Calculated properties

Task: estimate the PBEsol result for tetragonal ZrTi3N4 (I4/mmm).
Answer: mean atomic volume 10.0 Å3/atom

Task: estimate the r2SCAN result for tetragonal MgHgS2 (P-4m2).
Answer: mean atomic volume 24.3 Å3/atom

Q: What does PBEsol+D3 give for orthorhombic InGa3As2Sb2 (Amm2) (under 8 GPa)?
A: The mean atomic volume is 24.3 Å3/atom.

Task: estimate the SOGGA11 result for monoclinic PbSnSeTe (P2_1/m).
Answer: mean atomic volume 29.3 Å3/atom

Q: What does HISS+SOC give for In3PSb2 (P3m1)?
A: The mean atomic volume is 31.0 Å3/atom.

Task: estimate the r2SCAN+rVV10 result for orthorhombic W2Cr3Si (Amm2).
Answer: mean atomic volume 12.9 Å3/atom

Task: estimate the HSE06 result for orthorhombic BeZn3SeTe2S (Pmm2).
Answer: mean atomic volume 23.5 Å3/atom

Task: estimate the EAM (force field) result for monoclinic NiCu2 (C2/m).
Answer: mean atomic volume 11.5 Å3/atom

Task: estimate the r2SCAN result for Al3BP3As (Pmm2) (-0.5% biaxial strain in the (001) plane).
Answer: mean atomic volume 18.5 Å3/atom

Q: What does r2SCAN give for hexagonal RhZn2Al6 (P-62m)?
A: The mean atomic volume is 15.2 Å3/atom.

As measured, unstrained GaN (P63mc) has a volume of 11.52 Å³/atom (diffraction).
Q: What does r2SCAN give for GaN (-1.2% axial strain in the [11-20] direction)?
A: The mean atomic volume is 11.4 Å3/atom.

Q: What does PBEsol give for trigonal TiSiC2 (P3m1) (under 12 GPa)?
A: The mean atomic volume is 10.7 Å3/atom.

Task: estimate the HSE06 result for YCuIn (P63/mmc).
Answer: mean atomic volume 21.9 Å3/atom

Q: What does r2SCAN give for Fe3N2 (I4/mmm) (+0.75% uniaxial strain along [100]) (remark: not the ground state; doubtful: the cells may be in different spin or electronic states, so their differences needn't come from the stated change)?
A: The mean atomic volume is 9.9 Å3/atom.

Q: What does HSE06 give for rhombohedral La2FeSn (R3m) (remark: not the ground state; doubtful: it relaxed to a cell whose proportions differ from the given one's by over 8%)?
A: The mean atomic volume is 29.7 Å3/atom.

Experiment gives C2HgN2S2 (C2/m) a volume of 20.12 Å³/atom (diffraction).
Task: estimate the r2SCAN+D3(BJ) result for monoclinic C2HgN2S2 (P2_1/c).
Answer: mean atomic volume 19.2 Å3/atom

Q: What does r2SCAN give for triclinic CsLiTeBrCl5 (P1)?
A: The mean atomic volume is 34.2 Å3/atom.

Q: What does r2SCAN-L give for orthorhombic HfAl5 (Cmmm)?
A: The mean atomic volume is 16.5 Å3/atom.

Task: estimate the PET-OMAD-S (machine-learned potential) result for CaY3Pt4Cd2 (C2).
Answer: mean atomic volume 21.2 Å3/atom

Task: estimate the LDA result for monoclinic MgBiSbF8 (Cm).
Answer: mean atomic volume 13.6 Å3/atom

Q: What does PET-MAD-S 1.6 (machine-learned potential) give for rhombohedral LaYSeP (R3m)?
A: The mean atomic volume is 25.8 Å3/atom.

Task: estimate the HISS+SOC result for VRu2Zn (Fm-3m) (at 10 GPa).
Answer: mean atomic volume 12.5 Å3/atom

Q: What does PBEsol give for tetragonal Cu2AlTlSe4 (I-4)?
A: The mean atomic volume is 23.1 Å3/atom.

Task: estimate the HSE06 result for monoclinic Pt8AgAu (P2/m).
Answer: mean atomic volume 15.5 Å3/atom